DFT results

ordered GaP0.8As0.2 (R3m), P = 2 GPa by DFT-PBEsol -> computed band gap 1.21 eV [measured: GaP0.8As0.2 (alloy, F-43m) at ambient pressure: band gap 2.2 eV (300 K)]
VSnS4 (P2/m), +0.8% uniaxial strain parallel to [001] by DFT-r2SCAN -> computed band gap 0.00 eV
ScTaO4 (I-4m2) by GW (G₀W₀@PBE) -> computed band gap 4.20 eV
spinel CdGa2O4 (Fd-3m) by RPBE -> computed band gap 1.62 eV [measured: band gap 3.5 eV (powder, diffuse reflectance)]
NaRuO2 (R-3m) by DFT-PBE -> computed band gap 0.00 eV
BiSbTe3 (R3m), +1.5% shear strain between [11-20] and [1-100] by GLLB-SC -> computed band gap 0.30 eV
ordered NbMoSe2.5Te1.5 (Pm), +1.6% uniaxial strain parallel to [001] by PBE+D3(BJ) -> computed band gap 0.00 eV
Fe6PtAg (P4/mmm) by DFT-PBEsol -> computed band gap 0.00 eV
BaK2S2 (P-3m1), +1% uniaxial strain along [11-20] by GW (G₀W₀@PBE) -> computed band gap 4.18 eV
LiH (P63/mmc) by HSE06@PBE -> computed band gap 2.70 eV
ordered HfS1.5Se0.5 (P3m1), (0001) biaxial strain, ε = -1.5% by DFT-HSE06 -> computed band gap 0.93 eV
Ag2SiO3 (Cmcm) by HSE03 -> computed band gap 2.14 eV
h-MgO (P63/mmc), initial space group P63/mmc by HSE06@PBE -> computed band gap 5.20 eV [measured: MgO (Fm-3m): band gap 7.6 eV]
cubic perovskite SnTiO3 by DFT-HSE06 -> computed band gap 2.07 eV [measured: SnTiO3 (R-3): band gap 1.82 eV (powder, diffuse reflectance)]
InSb3Se2Te4 (Pm) by DFT-r2SCAN (remark: doubtful: so small a gap may close between the k-points) -> computed band gap 0.05 eV
Ba2O3 (I41md) by PBE+D3 -> computed band gap 2.86 eV
ordered In0.75Ga0.25P (P-43m) by HSE06@PBE -> computed band gap 1.61 eV [measured: In0.75Ga0.25P (P63mc): band gap 1.6 eV (nanostructure, 10 K, photoluminescence assigned to band-to-band emission)]
SnO (P63mc) by DFT (LDA) -> computed band gap 0.96 eV [measured: SnO (P4/nmm): band gap 0.7 eV]
CaHfAs2 (R-3m), (0001) biaxial strain, ε = -1% by rev-vdW-DF2 -> computed band gap 0.00 eV
WTe2, sheet, biaxial strain ε∥ = +2% by DFT-PBE -> computed band gap 0.78 eV
La3YAl4O12 (Im-3m), P = 6 GPa by HSE06@PBE -> computed band gap 5.11 eV
TiMoN2 (Cc), (100) biaxial strain, ε = +1.5% by DFT-r2SCAN -> computed band gap 0.00 eV
RhCo (R-3m), +2% uniaxial strain along [11-20], other dimensions held by DFT-PBE -> computed band gap 0.00 eV
InS, sheet by DFT-PBE -> computed band gap 1.67 eV